When cubic antiperovskite Ca3GeO (Pm-3m) is calculated with SevenNet-0 (machine-learned potential), the formation energy is -1.60 eV/atom.
When the Ba-Pt-In compound BaPt2In (R-3m, no. 166) is calculated with HSE06 hybrid DFT, the density of states within about 0.2 eV of the Fermi level is 0.395 states/eV per atom, the mean Fermi velocity is 6.130 10⁵ m/s, the shear modulus (Hill average) is 25.87 GPa, the Young's modulus (Hill average) is 68.07 GPa, the elastic constant C11 is 133.7 GPa and the elastic constant C12 is 67.55 GPa.
We ran r2SCAN meta-GGA on Mn3InC (Pm-3m) and found that its lattice constant a is 4.072 Å, its density is 7.173 g/cm³, its mean distance to the nearest neighbour is 2.205 Å and its mean distance from In to its 12 nearest neighbours is 2.879 Å. When it is measured, a = 3.997 Å (room-temperature powder XRD).
When the tin hafnium sulfide SnHfS4 (R3m, no. 160) is calculated with r²SCAN+rVV10, the mean electron effective mass is 1.33 m_e.